Calculated properties

A lead-for-boron substitution (Pb_B) in h-BN (#194) (1 in 24) was studied in HSE06 hybrid DFT, where its theoretical widest band gap in the vicinity of the Fermi level equals 3.817 eV, its theoretical E_gap (HOMO-LUMO) equals 0.000 eV, its M_tot per cell equals 1 Bohr magnetons and its maximum local spin moment equals 0.210 Bohr magnetons. Experiment gives undoped BN (hexagonal, P63/mmc) a band gap of 5.9 eV.
A nickel-for-lithium substitution (Ni_Li) (site 1 of 2) in PbLi2GeCl6 (#146) (1 in 6) was studied in HSE06 hybrid DFT (remark: doubtful), where its theoretical widest band gap in the vicinity of the Fermi level equals 2.029 eV.
K4HClBr2 (#10) was studied in HSE06 hybrid DFT, where its theoretical widest band gap in the vicinity of the Fermi level equals 4.804 eV and its theoretical E_gap (HOMO-LUMO) equals 4.804 eV.
A tellurium-for-tin substitution (Te_Sn) in kesterite SnZnCu2Se4 (#82) (1 in 4) was studied in r2SCANh, where its theoretical widest band gap in the vicinity of the Fermi level equals 0.732 eV and its theoretical E_gap (HOMO-LUMO) equals 0.732 eV. In the lab, undoped SnZnCu2Se4 (tetragonal (kesterite or stannite), I-4) shows a band gap of 0.93 eV (300 K, spectroscopic ellipsometry).
A neutral Cl-on-Br antisite (site 1 of 2) in ReCl2Br2 (Immm) (30-atom cell) was studied in HSE06+D3(BJ), where its theoretical widest band gap in the vicinity of the Fermi level equals 2.161 eV, its theoretical E_gap (HOMO-LUMO) equals 2.161 eV, its M_tot per cell equals 0.000 Bohr magnetons and its maximum local spin moment equals 1.389 Bohr magnetons.
Within HSE06 hybrid DFT, Br substituting for Se (next to 1 Cu and 2 Sb) in BaCu2Sb2Se6 (P-1) (1 in 18) is found to have a theoretical widest band gap in the vicinity of the Fermi level of 0.654 eV and a theoretical E_gap (HOMO-LUMO) of 0.000 eV.
A neutral O vacancy (next to 1 Ca and 5 Mg) in CaMg6VO8 (P4/mmm) (32-atom cell) was studied in HSE06 hybrid DFT (remark: doubtful), where its theoretical widest band gap in the vicinity of the Fermi level equals 2.550 eV.
Within HSE03, CuGd2RbS4 (#63) is found to have a theoretical widest band gap in the vicinity of the Fermi level of 1.602 eV, a theoretical E_gap (HOMO-LUMO) of 1.602 eV and a maximum local spin moment of 7.012 Bohr magnetons.
ilmenite SnCdO3 was studied in RS-DDH+SOC, where its theoretical widest band gap in the vicinity of the Fermi level equals 3.338 eV and its theoretical E_gap (HOMO-LUMO) equals 3.338 eV. Experiment gives it a band gap of 3.07 eV (ilmenite).
Within HSE06 hybrid DFT, a bismuth-for-selenium substitution (Bi_Se) (4-fold site) in ZnYCsSe3 (#63) (1 in 18) is found to have a theoretical widest band gap in the vicinity of the Fermi level of 2.290 eV and a theoretical E_gap (HOMO-LUMO) of 0.000 eV. Measurements on undoped ZnYCsSe3 (Cmcm) find a band gap of 2.29 eV ((001) face, optical).
Within DFT (PBEsol), Ca2Mg2CuP3 (P63/mmc) is found to have a theoretical widest band gap in the vicinity of the Fermi level of 0.440 eV and a theoretical E_gap (HOMO-LUMO) of 0.440 eV.
Within DFT (PBEsol), P substituting for S (2-fold site) in PtGeS2Se (C2/m) (5% P) (remark: doubtful) is found to have a theoretical widest band gap in the vicinity of the Fermi level of 0.509 eV.
Within r2SCAN meta-GGA, I substituting for Se (site 5 of 5) in Mg2Cd4Se5Te (P1) (1 in 20) is found to have a theoretical widest band gap in the vicinity of the Fermi level of 1.358 eV and a theoretical E_gap (HOMO-LUMO) of 0.000 eV.
Br substituting for S (3-fold site) in Ag2Cr2SiS6 (C2/m) (1 in 18) was studied in HSE06 hybrid DFT (remark: not the ground state), where its theoretical widest band gap in the vicinity of the Fermi level equals 1.568 eV, its theoretical E_gap (HOMO-LUMO) equals 0.000 eV, its M_tot per cell equals 17 Bohr magnetons and its maximum local spin moment equals 2.964 Bohr magnetons.
An antimony-for-tellurium substitution (Sb_Te) (site 1 of 3) in MoWSeTe3 (#25) (1 in 12) was studied in r2SCAN meta-GGA, where its theoretical widest band gap in the vicinity of the Fermi level equals 0.629 eV and its theoretical E_gap (HOMO-LUMO) equals 0.000 eV.
A chlorine-for-selenium substitution (Cl_Se) (site 2 of 3) in Cd2SeTe (#25) (1 in 6) was studied in r2SCAN+D3(BJ)-ATM, where its theoretical widest band gap in the vicinity of the Fermi level equals 0.781 eV and its theoretical E_gap (HOMO-LUMO) equals 0.000 eV.
An arsenic-for-nitrogen substitution (As_N) in Ca4N2ClI (#166) (1 in 8) was studied in HSE06 hybrid DFT, where its theoretical widest band gap in the vicinity of the Fermi level equals 2.740 eV and its theoretical E_gap (HOMO-LUMO) equals 2.740 eV.
Within HLE17, a lead-for-zinc substitution (Pb_Zn) in ZnTe (#181) (1 in 12) is found to have a theoretical widest band gap in the vicinity of the Fermi level of 0.771 eV and a theoretical E_gap (HOMO-LUMO) of 0.771 eV. When undoped ZnTe (sphalerite, F-43m) is measured, the band gap is 2.25 eV (at Γ).
Within r2SCAN meta-GGA, zinc-blende LiBr is found to have a theoretical widest band gap in the vicinity of the Fermi level of 5.653 eV and a theoretical E_gap (HOMO-LUMO) of 5.653 eV. In the lab, LiBr (NaCl structure, Fm-3m) shows a band gap of 7.6 eV.
Within SCAN+rVV10, AlWO4 (#12) is found to have a theoretical widest band gap in the vicinity of the Fermi level of 1.450 eV and a theoretical E_gap (HOMO-LUMO) of 1.450 eV.
Neutral sulfur on the iridium site (S_Ir) in IrCuGeS4 (#74) (28-atom cell) was studied in HSE06 hybrid DFT, where its theoretical widest band gap in the vicinity of the Fermi level equals 0.441 eV and its theoretical E_gap (HOMO-LUMO) equals 0.000 eV.
The neutral oxygen vacancy (V_O) (site 3 of 8) in Ti3SiO8 (#6) (24-atom cell) was studied in HSE06 hybrid DFT (remark: doubtful), where its theoretical widest band gap in the vicinity of the Fermi level equals 2.442 eV.
A rhodium-for-copper substitution (Rh_Cu) in stannite-type ZnCu2GeS4 (1 in 8) was studied in HSE06 hybrid DFT (remark: doubtful: a hybrid seldom loses a moment, so this one has probably kept a false state from its start), where its theoretical widest band gap in the vicinity of the Fermi level equals 0.453 eV, its theoretical E_gap (HOMO-LUMO) equals 0.000 eV, its M_tot per cell equals 0.000 Bohr magnetons and its maximum local spin moment equals 0.000 Bohr magnetons. In experiments on undoped ZnCu2GeS4 (stannite, I-42m), the band gap is 2.25 eV (300 K, direct).
A neutral zinc interstitial (Zn_i) in ZnCd3Se4 (#215) (32-atom cell) was studied in DD-RSH-CAM, where its theoretical widest band gap in the vicinity of the Fermi level equals 1.202 eV and its theoretical E_gap (HOMO-LUMO) equals 1.202 eV.
Within DFT (PBEsol), CuPS3 (#136) is found to have a theoretical widest band gap in the vicinity of the Fermi level of 1.150 eV and a theoretical E_gap (HOMO-LUMO) of 1.150 eV. When it is measured, the band gap is 2.2 eV (298 K, UV-vis diffuse reflectance).
Within OFR2, Ag2Ga2SeTe3 (C2) is found to have a theoretical widest band gap in the vicinity of the Fermi level of 0.461 eV and a theoretical E_gap (HOMO-LUMO) of 0.461 eV.
The neutral tellurium vacancy (V_Te) (site 4 of 7) in ScGeSb3Te7 (#156) (36-atom cell) was studied in r2SCAN+rVV10, where its theoretical widest band gap in the vicinity of the Fermi level equals 0.501 eV and its theoretical E_gap (HOMO-LUMO) equals 0.501 eV.
Within DSH, PdSO4 (#15) is found to have a theoretical widest band gap in the vicinity of the Fermi level of 5.466 eV and a theoretical E_gap (HOMO-LUMO) of 5.466 eV.
Neutral zinc on the lanthanum site (Zn_La) in ZnLaPS (#166) (32-atom cell) was studied in MS1, where its theoretical widest band gap in the vicinity of the Fermi level equals 0.568 eV and its theoretical E_gap (HOMO-LUMO) equals 0.000 eV.
A gallium-for-zinc substitution (Ga_Zn) in monoclinic MoZnO4 (1 in 4) was studied in HSE06 hybrid DFT, where its theoretical widest band gap in the vicinity of the Fermi level equals 3.273 eV and its theoretical E_gap (HOMO-LUMO) equals 0.000 eV. Measurements on undoped MoZnO4 (P2/c) find a band gap of 3.17 eV (powder, diffuse reflectance).
Within HSE06 hybrid DFT, an indium-for-germanium substitution (In_Ge) in wurtzite-stannite HgCu2GeS4 (#31) (1 in 4) (remark: doubtful: the k-mesh, or the interpolation on it, may be too coarse) is found to have a theoretical widest band gap in the vicinity of the Fermi level of 1.185 eV. As measured, undoped HgCu2GeS4 (high-temperature orthorhombic, Pmn21) has a band gap of 1.6 eV.
A lithium-for-niobium substitution (Li_Nb) in B-Nb2O5 (#15) (1 in 8) was studied in DFT (PBEsol), where its theoretical widest band gap in the vicinity of the Fermi level equals 1.819 eV and its theoretical E_gap (HOMO-LUMO) equals 0.158 eV. When undoped Nb2O5 (phase not stated) is measured, the band gap is 3.4 eV (approximate).